Mn5Ga (space group Cmmm) was studied in r²SCAN+DMFT at 600 K with a fixed double counting, where its relative DMFT spectral weight of the magnetic ions at the poorer gap edge (taken as 0 for no gap or a gap set by a wide band) equals 0.00 % and its mean persistent Mn moment (DMFT) equals 3.15 Bohr magnetons.

LaPt2Si2 (space group I4/mmm) was studied in r2SCAN meta-GGA, where its E_f equals -1.09 eV/atom.

K3Au7 (space group Cmmm) (nonmagnetic calculation) was studied in r2SCAN meta-GGA, where its calculated band gap equals 0.00 eV.

Bi2VO5 (space group Ama2) was studied in r²SCAN+U, where its calculated density equals 8.13 g/cm^3 and its energy relative to the most stable decomposition products equals 112 meV/atom.

Sr2IrNbO6 (space group C2/m) was studied in PBEsol+DMFT at 600 K, paramagnetic, where its instantaneous local moment from dynamical mean-field theory equals 1.41 Bohr magnetons, its long-time μ_loc (DMFT) equals 0.04 Bohr magnetons and its gap in the paramagnetic DMFT spectral function equals 1.6 eV.

Within r2SCAN meta-GGA, Li3Ca2Ni3N3 (space group P-62m) (remark: the magnetic order is undecided) is found to have a magnetization M of 0.14 μ_B/atom.

TiGa2 (space group I41/amd) was studied in r2SCAN meta-GGA, where its bulk modulus K equals 117 GPa.

Within AFQMC on cohesion (with the RPA's size correction), CaMg2P2 (space group P-3m1) is found to have an auxiliary-field QMC cohesive energy E_coh of 3.535 eV/atom and a relative correlation contribution to the cohesive energy of 38 %.

Within HSE06 hybrid DFT, Ti3B3N (space group Cmcm) is found to have a modulus of elasticity (HSE06) of 487 GPa, a shear modulus of 204.6 GPa, a bulk modulus K at the HSE06 level of 261 GPa and a ν_poly of 0.189.

lithium nitridoborate (space group P42/mnm) was studied in r2SCAN meta-GGA, where its cell volume per atom equals 9.3 A^3/atom. As measured, it has a volume of 9.45 Å³/atom (diffraction).

Within r2SCAN meta-GGA, LaRhPdGe2(112) surface (space group P4/nmm) is found to have a work function φ of 3.85 eV.

beta-zinc diphosphide (space group P21/c) was studied in r2SCAN meta-GGA, where its shear modulus equals 47 GPa and its Young's modulus equals 117 GPa. Measurements on ZnP2 (P41212) find a shear modulus of 39.3 GPa (single crystal, ultrasonic velocities).

Within r2SCAN meta-GGA, Fe3Cd2 (space group R-3m) is found to have a calculated density of 8.19 g/cm^3, an energy relative to the most stable decomposition products of 249 meV/atom, an atomization energy per atom of 2.98 eV/atom and a density of states at the Fermi level of 0.47 per eV per atom.

BaPd2InSn(201) surface (space group P4/nmm) was studied in r2SCAN meta-GGA, where its surface energy σ equals 0.80 J m⁻².

LiHf2H6 (space group Immm) was studied in r2SCAN meta-GGA, where its shear modulus equals 59 GPa and its Young's modulus equals 148 GPa.

Within r2SCAN meta-GGA, CaGd2O4 (space group Fd-3m) is found to have a largest altermagnetic band splitting of 0.30 eV, a mean altermagnetic spin-splitting energy ⟨ΔE⟩ of 0.043 eV and an energy of the lowest non-altermagnetic order relative to the lowest altermagnetic order of 0.0 meV per magnetic atom.